When BeMoO4 (space group F-43m) is calculated with HSE06, the mean atomic volume is 19.5 Å³/atom.
Experimentally, MgTe2 (Pa-3) has a volume of 28.89 Å³/atom (diffraction). We ran r²SCAN+rVV10 on orthorhombic magnesium ditelluride (space group Pnnm, #58) and found that its mean atomic volume is 30.0 Å³/atom.
We ran r2SCAN on Ca3La6BiP2S6 (space group R-3) and found that its mean atomic volume is 26.6 Å³/atom.
We ran r2SCAN on rhombohedral Ca4ScN3 (space group R-3m, #166) and found that its mean atomic volume is 19.9 Å³/atom.
When monoclinic CaLa5 (space group C2/m, #12) is calculated with r2SCAN, the mean atomic volume is 39.1 Å³/atom.
In the lab, GaTeCl (Pnnm) shows a volume of 28.80 Å³/atom (diffraction). When GaTeCl (space group Pnnm) is calculated with HSE06+D3, the mean atomic volume is 27.8 Å³/atom.
We ran PBEsol on hexagonal ScPt4Sn5 (space group P-6m2, #187) and found that its mean atomic volume is 21.2 Å³/atom.
When cubic Ag3Sn5P6 (space group I-43m, #217) is calculated with r²SCAN+rVV10, the mean atomic volume is 22.9 Å³/atom.
When In4Bi3 (space group P21/m) is calculated with r²SCAN+rVV10, the mean atomic volume is 28.9 Å³/atom.
When orthorhombic In3PS3 (space group C222_1, #20) is calculated with HSE06, the mean atomic volume is 27.1 Å³/atom.
When tetragonal ZnGa2GeN4 (space group I-4, #82) is calculated with HSE06, the mean atomic volume is 11.3 Å³/atom.
When orthorhombic Ba4Ca2NdAgHf8O24 (space group Pmm2, #25) is calculated with r2SCAN, the mean atomic volume is 13.8 Å³/atom.